Calculated properties

We ran r2SCAN+rVV10 on ordered PdSe0.5S0.5 (P2/m) and found that its volume is 18.5 Å³/atom.

We ran r2SCAN+rVV10 on TaPtTe3 (C2/m) and found that its volume is 26.1 Å³/atom.

When Hf6AlP2 (P-6) is calculated with r2SCAN+rVV10, the volume is 18.4 Å³/atom.

We ran r2SCAN on Zn3O2 (Cm) and found that its volume is 12.5 Å³/atom.

When Cs6MgGe6Si2 (Pa-3) is calculated with HSE06, the volume is 42.7 Å³/atom.

When Sc2Se3 (Immm) is calculated with r2SCAN+rVV10, the volume is 24.1 Å³/atom.

We ran r2SCAN on CuReN2 (P63/mmc) and found that its volume is 10.7 Å³/atom.

We ran r2SCAN on Ba5Ta4O15 (P-3m1) and found that its volume is 14.4 Å³/atom. In experiments on it, the volume is 14.29 Å³/atom (298 K, diffraction).

When NbMoSn2 (P-1) is calculated with r2SCAN, the volume is 21.0 Å³/atom.

We ran r2SCAN+rVV10 on ScSb (P63/mmc) and found that its volume is 25.7 Å³/atom. In experiments on ScSb (Fm-3m), the volume is 25.05 Å³/atom (diffraction).

When Mo6Co5Si7 (C2/m) is calculated with r2SCAN, the volume is 12.1 Å³/atom.

When AlSi2Bi (Pm) is calculated with r2SCAN+rVV10, the volume is 22.5 Å³/atom.

When Cu3WO5 (Cm) is calculated with r2SCAN+U, the volume is 12.8 Å³/atom.

When Cu5O4 (P2/m) is calculated with r2SCAN+U, the volume is 10.9 Å³/atom.

We ran r2SCAN+rVV10 on CuAl2Sn2P5 (P-4) and found that its volume is 21.5 Å³/atom.

We ran r2SCAN+rVV10 on BiPd2ZrS6 (Pm) and found that its volume is 21.6 Å³/atom.

We ran r2SCAN on VCoAl2 (P4/mmm) and found that its volume is 12.7 Å³/atom.

We ran r2SCAN+rVV10 on SnMoO3 (P21/c) and found that its volume is 16.2 Å³/atom.

When Pd2Ir2S5 (Pbcn) is calculated with r2SCAN+rVV10, the volume is 17.1 Å³/atom.

We ran r2SCAN+rVV10 on NbSn2Bi (P-1) and found that its volume is 24.9 Å³/atom.

When MnThN3 (Pm-3m) is calculated with r2SCAN, the volume is 11.1 Å³/atom.

We ran r2SCAN on Sc7Si3 (I4/mcm) and found that its volume is 21.1 Å³/atom.

We ran r2SCAN on Sc2Si (Pnma) and found that its volume is 20.4 Å³/atom.

We ran r2SCAN on NbGe6 (C2) and found that its volume is 20.7 Å³/atom.

When Ni4Pd4Cu (I4/mmm) is calculated with PBEsol, the volume is 12.4 Å³/atom.

We ran r2SCAN+rVV10 on Mo2S5 (Cmcm) and found that its volume is 20.8 Å³/atom.

When ZnMnO2 (Pna21) is calculated with r2SCAN+U, the volume is 12.6 Å³/atom.

When Hf3Ni8Zn5 (Pm-3m) is calculated with PBEsol, the volume is 12.9 Å³/atom.

We ran r2SCAN on Ca3Ti3Cu4 (Cmmm) and found that its volume is 21.0 Å³/atom.

When Sc2HfN (P63/mmc) is calculated with r2SCAN, the volume is 17.3 Å³/atom.

When Mg5Mn3O8 (R-3m) is calculated with r2SCAN+U, the volume is 10.0 Å³/atom.

When Sc2FeRh4AlB2 (Pmc21) is calculated with r2SCAN, the volume is 12.9 Å³/atom.